GGA-PBEsol predicts that chromium germanium carbide MAX phase has an atomic volume of 10.8 Å3/atom.
revPBE gives rock-salt uranium monoxide an atomic volume of 14.6 Å3/atom. Measurements on UO (Fm-3m) find a volume of 14.89 Å³/atom (diffraction).
rev-vdW-DF2 predicts that hexagonal chromium monohydride (P6₃/mmc, #194) has an atomic volume of 6.6 Å3/atom.
OFR2 gives D023 HfAl3 (I4/mmm) an atomic volume of 16.7 Å3/atom.